First-principles data

C15 TiCo2 (Fd-3m, #227) by GGA-PBE → heat of formation -0.28 eV/atom
trigonal SnSi11 (P3m1, #156) by rev-vdW-DF2 (remark: doubtful) → DOS near EF (about ±0.4 eV) 0.073 states/eV per atom
cubic ZrIr4In (F-43m, #216) by PET-OMat-S (machine-learned potential) → heat of formation -0.33 eV/atom
orthorhombic In2GaN2Sb (Imm2, #44) by GGA-PBEsol (remark: without LO-TO splitting) → top zone-centre optical mode 538 cm-1
spinel cadmium indate (Fd-3m, #227), on the lattice of ZnIn2O4 by GGA-PBE → Voigt–Reuss–Hill shear modulus 34.67 GPa, VRH-averaged elastic modulus E 98.06 GPa, elastic stiffness constant C11 213.8 GPa, elastic stiffness constant C12 178.6 GPa, elastic stiffness constant C44 54.46 GPa
trigonal PdNi2 (P-3m1, #164) by EAM (force field) → bulk modulus K 144 GPa
monoclinic HfTaC2 (Cm, #8) by GGA-PBE → mean atomic volume 11.8 Å^3/atom
monoclinic SnGeSi4O12 (C2, #5), +2% biaxial strain in the (001) plane, other dimensions held by DFT-LDA → calculated smallest direct gap 3.510 eV
La2MnAlO6 (P4/mmm), at 2.5 GPa by GGA-PBE (remark: doubtful) → DOS near EF (about ±0.2 eV) 0.170 states/eV per atom, spin polarization around the Fermi energy -35.58 %, maximum site-projected spin moment 3.134 μB
tetragonal In2GaAlSb4 (P-4m2, #115), +1.2% biaxial strain in the (001) plane by GGA-PBEsol → out-of-plane strain normal to (001) -1.187 %
wurtzite silicon carbide, started as wurtzite by WC → Voigt–Reuss–Hill shear modulus 186.8 GPa, VRH-averaged elastic modulus E 436.4 GPa, elastic stiffness constant C11 500.5 GPa, elastic stiffness constant C12 107.3 GPa, elastic stiffness constant C13 52.48 GPa; vs lab value: SiC (alpha, P63mc): shear modulus 180 GPa (ceramic, 298 K, sintered, nearly fully dense, B and C sintering aids); SiC (phase not stated): Young's modulus 470 GPa (293 K)
HfZr3O8 (P-42m) by MACE-MPA-0 (machine-learned potential) → frequency of the lowest Γ-point optical mode (negative values denote imaginary frequencies) 32.38 cm-1
tetragonal cobalt(II) fluoride (CoF2) (P4_2/mnm, #136) by SevenNet-l3i5 (machine-learned potential) (remark: without LO-TO splitting) → top zone-centre optical mode 441 cm-1
orthorhombic Mn2CoNi (Pmmm, #47), at 4 GPa by r²SCAN → DOS near EF (about ±0.4 eV) 0.822 states/eV per atom, spin polarization around the Fermi energy -43.62 %, maximum site-projected spin moment 3.381 μB
tetragonal Eu2NiGa10 (I4/mmm, #139) by PBE+U → mean atomic volume 19.7 Å^3/atom
LuIn3 (Pm-3m) by DFT-LDA → mean atomic volume 22.1 Å^3/atom; vs lab value: volume 23.59 Å³/atom (diffraction)
hexagonal LaFeGe (P-62m, #189) by GGA-PBE → net magnetization 0.84 Bohr magnetons per atom
calcite-type gallium borate (R-3c, #167) by GGA-PBE → effective mass of electrons 0.54 m_e
rhombohedral Pb3HgS4 (R-3m, #166), on the lattice of Pb3HgSe4 by GGA-PBE → average nearest-neighbor distance 3.040 Å, average distance from the S site to its 6 nearest neighbors 3.058 Å
InSe, sheet, +4% uniaxial strain along a shortest lattice vector by LDA (VWN) → effective mass of electrons 0.33 m_e
Ba3ZrSn2O9 (P4/mmm) by r²SCAN → heat of formation -2.89 eV/atom
Mo2S3Se, 2D sheet, +1.2% biaxial strain in its plane by BLYP (remark: doubtful) → ionization potential (IP) 5.66 eV
Zr5AgSb3 (P63/mcm), -0.8% uniaxial strain along [11-20] by GGA-PBE → mean atomic volume 21.5 Å^3/atom
hexagonal Ni2In (P6_3/mmc, #194), at 4 GPa by GGA-PBE (remark: doubtful: the average over energy may be far from the value at the Fermi level itself, and can even change the other way) → DOS near EF (about ±0.2 eV) 0.638 states/eV per atom
LiCrO2 (C2/m) by AM05+U → maximum site-projected spin moment 2.842 μB; vs lab value: LiCrO2 (R-3m): ordered moment 2.68 μB (for Cr, neutron diffraction)
tetragonal Y2ScAlO6 (P4/mmm, #123) by GGA-PBEsol → effective mass of electrons 0.48 m_e
orthorhombic SrPbRu2O6 (Pmma, #51), Pmma order with 67% unlike pairs by HSE → maximum site-projected spin moment 1.198 μB
beta-silicon nitride (P6_3/m, #176) by GGA-PBE → lattice constant a 7.686 Å, c-axis lattice parameter 2.934 Å, mass density 3.104 g/cm3, average nearest-neighbor distance 1.750 Å; vs lab value: a = 7.608, c = 2.911 Å (hexagonal, 298 K, hexagonal form with the shorter c axis), density 3.1 g/cm³ (β, ceramic, hot-pressed)
tetragonal Ba3Sr3Ge2S2 (P-4m2, #115) by GGA-PBEsol → calculated electronic band gap 0.00 eV
trigonal InGaAl2N4 (P3m1, #156) by PET-MAD-S 1.6 (machine-learned potential) → frequency of the lowest Γ-point optical mode (negative values denote imaginary frequencies) 85.35 cm-1
tetragonal MnFe4B2P (I4/mcm, #140), -4.5% biaxial strain in the (100) plane by GGA-PBEsol → calculated electronic band gap 0.00 eV
gamma-bismuth stannate by GGA-PBEsol → calculated electronic band gap 2.60 eV; vs lab value: Bi2Sn2O7 (phase not stated): optical gap 2.75 eV (Tauc plot, hydrothermal powder, UV-vis diffuse reflectance)